r²SCAN predicts that S substituting for N (next to 2 Mg and 3 Ti) in MgTiN2 (Pnma) (1 in 16) has a lattice constant a of 6.107 Å, a lattice constant b of 4.339 Å, a lattice constant c of 7.168 Å, a mean distance from the doped site to its 5 nearest neighbours of 2.326 Å and a change in volume per atom of 3.754 %.
In experiments on In2S3 (R-3c), the volume is 21.83 Å³/atom (diffraction). DFT-LDA predicts that rhombohedral In2S3 (R-3c, #167) has a volume of 21.5 Å³ per atom.
r2SCAN+D4 gives an ultrathin sheet of hexagonal ordered In0.5Ga0.5S (P6_3mc, #186) (2 layers thick) an electron effective mass of 0.22 electron masses.
r²SCAN predicts that tetragonal ScMn2AlC (P4/mmm, #123) has a calculated band gap of 0.00 eV.
PET-MAD-S 1.6 (machine-learned potential) predicts that the (100) face of epsilon-Ti2N (P4_2/mnm, #136) (12.4 Å thick) has a surface energy of 2.97 J/m².
PET-OMat-S (machine-learned potential) predicts that rhombohedral ordered Cs0.25K0.75Cl (R-3m, #166) has an elastic constant C44 of 10.93 GPa, a Poisson's ratio (Hill average) of 0.267, a longitudinal speed of sound in a polycrystal of 3.328 km/s, a transverse speed of sound in a polycrystal of 1.877 km/s and an elastic Debye temperature of 189.6 K.
DFT-LDA gives the (100) surface of tetragonal YC2 (I4/mmm) (3.6 Å film) a work function of 3.95 eV.
DFT-LDA predicts that the neutral point defect V_N (next to 4 In and 2 Sc) in orthorhombic ordered Sc0.5In0.5N (Pmmn, #59) (supercell of 32 atoms) (remark: doubtful) has a net spin moment of the cell of 0.000 μB and a largest spin moment on one atom of 0.000 μB.
GGA-PBE predicts that an ultrathin sheet of ordered GaTe0.25S0.75 (remark: doubtful) has an ionization energy of 5.60 eV.
SevenNet-l3i5 (machine-learned potential) gives monoclinic InGaTeSe (P2/m, #10) a bulk modulus of 33 GPa.
GGA-PBEsol gives the neutral point defect V_Se in rhombohedral TlBiSe2 (R-3m, #166) (supercell of 28 atoms) a calculated widest gap near the Fermi level of 0.516 eV and a calculated gap between filled and empty levels of 0.516 eV.
PET-OMAD-S (machine-learned potential) gives rhombohedral ZnGaAl (R-3m, #166) a formation energy of 0.05 eV per atom.
PBEsol+D3 predicts that orthorhombic Al3AsPSb (C222_1, #20) (remark: doubtful: it includes the strain energy of another functional's geometry) has a formation energy of -0.33 eV per atom.
PBE+rVV10L gives the neutral point defect V_Mo in hexagonal ordered W0.5Mo0.5Se2 (P-6m2, #187) (relative to the pure elements, supercell of 24 atoms) (remark: doubtful: it includes the strain energy of another functional's geometry) a formation energy of 5.05 eV.
rev-vdW-DF2 gives the neutral point defect Ge_i in orthorhombic ordered GeS0.5Se0.5 (Pmn2_1, #31) (supercell of 32 atoms) a largest shift of a host atom of 1.449 Å.
GGA-PBE predicts that trigonal TiMoN2 (P-3m1, #164) (remark: doubtful) has a density of states within about 0.2 eV of the Fermi level of 0.296 states/eV per atom.
r2SCAN+rVV10 predicts that an ultrathin sheet of CdCl2-type CoCl2 (4 layers thick) has a cleavage energy of 0.24 J/m².
revPBE+D3(BJ) gives the neutral point defect V_Cd in hexagonal CdZn5 (P-6m2, #187) (24-atom simulation cell, Cd-rich chemical potentials) (remark: doubtful: it includes the strain energy of another functional's geometry) a formation energy of 0.34 eV.
DFT-LDA gives the (0001) face of rhombohedral Zn2Ti3O8 (R-3m, #166) (4.7 Å thick) an ionization energy of 6.83 eV.
DFT-LDA predicts that an ultrathin sheet of monoclinic ZrSn2S6 (C2/m, #12) (2 layers thick) has an electron affinity of 5.96 eV.
PBE+D4 gives a neutral Ca vacancy in CaSeO4 (I41/a) (24-atom cell) a net spin moment of the cell of 2 μB and a largest spin moment on one atom of 0.258 μB.
In experiments on InTe (P63/mmc), the band gap is 2.1 eV (film, 1 layer, scanning tunnelling spectroscopy). r²SCAN predicts that an ultrathin sheet of hexagonal InTe (P6_3/mmc, #194) (1-layer-thick film) has a calculated smallest direct gap of 2.018 eV.
GGA-PBE gives the point defect As_Sn (next to 2 Si and 2 Sn) in monoclinic ordered Si0.5Ge0.125Sn0.375 (P2, #3) (dopant: As, 8.33%) (remark: doubtful) a density of states within about 0.4 eV of the Fermi level of 0.140 states/eV per atom.
r²SCAN gives rhombohedral TiVO3 (R3c, #161) (remark: not the ground state) a largest spin moment on one atom of 2.296 μB.
GGA-PBEsol predicts that the point defect S_N (next to 6 Ti) in cubic Ti3InN4 (Pm-3m, #221) (1/16 substitution) has a lattice constant a of 4.389 Å, a mean distance from the doped site to its 6 nearest neighbours of 2.434 Å and a change in volume per atom of 3.597 %.
DFT-LDA predicts that the (100) surface of Hg2ZnSeTe2 (I-4m2) (9.0 Å film) has an electron affinity of 4.53 eV.
Experiment gives Al2O3 (phase not stated) a mean surface energy of 0.905 J/m² (face). MACE-MPA-0 (machine-learned potential) predicts that the (100) face of theta-Al2O3 (17.4 Å thick) has a surface energy of 0.63 J/m².
PBE+D3(BJ) predicts that the point defect I_Se (site 1 of 3) in trigonal ordered GaTe0.25Se0.75 (P3m1, #156) (1-in-12 doping, with +2.4% equibiaxial strain parallel to (0001)) has a lattice constant a of 3.949 Å, a lattice constant c of 15.87 Å, a mean distance from the doped site to its 3 nearest neighbours of 2.827 Å and a change in volume per atom of 1.499 %.
DFT-LDA gives tetragonal In2AlAs3 (I-4m2, #119) (remark: doubtful: the gap is so narrow that the bands may be crossed or inverted) a calculated smallest direct gap of 0.096 eV.
GGA-PBEsol gives the (0001) surface of rhombohedral Sb (R-3m) (3.7 Å film) an electron affinity of 4.23 eV.
GGA-PBEsol gives the (010) face of monoclinic Ba2Bi2O2Se3 (C2/m, #12) (4.2 Å thick) a surface energy of 0.42 J/m².
GGA-PBE gives Mo2AsP (Pmn21) an elastic Debye temperature of 464.6 K.